NaCl-type scandium monocarbide; DFT (r2SCAN); mean atomic volume: 13 Å^3/atom
Mg2CdZn2O5 [R3m]; PET-OMAD-S (machine-learned potential); mean atomic volume: 13 Å^3/atom
SnSiO4 [#3], -2.4% biaxial strain in the (100) plane; rigid-ion Morse (force field); mean atomic volume: 14 Å^3/atom
B1-MoN [Fm-3m]; DFT (r2SCAN); mean atomic volume: 10 Å^3/atom; vs expt.: MoN (P63mc): volume 10.01 Å³/atom (diffraction)